Computed values

When In3TePS [#156] is calculated with r²SCAN, the directionally averaged bare plasma frequency is 5.893 eV, the unscreened plasma energy in the basal plane is 5.880 eV, the intraband plasma frequency ωp (E ∥ c) is 5.918 eV, the direction-averaged ρλ is 15.54 10⁻¹⁶ Ω m², the ρλ figure of merit for basal-plane transport is 15.56 10⁻¹⁶ Ω m² and the bulk resistivity × MFP, c direction is 15.49 10⁻¹⁶ Ω m².
We ran r²SCAN on In5N3As2 [#160] and found that its formation enthalpy is 0.0 eV/atom.
When wurtzite ZnO [P63mc] (+2% uniaxial strain along [11-20]) is calculated with PBEsol (remark: without LO-TO splitting), the top zone-centre optical mode is 525 1/cm. Experiment gives unstrained ZnO (P63mc) a highest zone-centre phonon of 551.7 cm⁻¹ (single crystal, 10 K, inelastic neutron scattering).
We ran PBEsol on In2NaRbSi2 [#99] and found that its formation enthalpy is 0.0 eV/atom.